Calculated properties

IrPd3Al4 (P4/mmm, No. 123) by r2SCAN+SOC → enthalpy of formation -0.92 eV atom⁻¹
AgSn2 (Fm-3m, No. 225) by DFT-PBEsol (remark: without LO-TO splitting) → ω_max(Γ) 120 cm⁻¹
Cs2SeS2 (Cmc21) by DFT (LDA) → hole effective mass (harmonic mean over directions) 1.677 m₀
L10 VIr (P4/mmm, No. 123) by r2SCAN-L → average volume per atom 13.9 Å3/atom [measured: volume = 14.00 Å³/atom (diffraction)]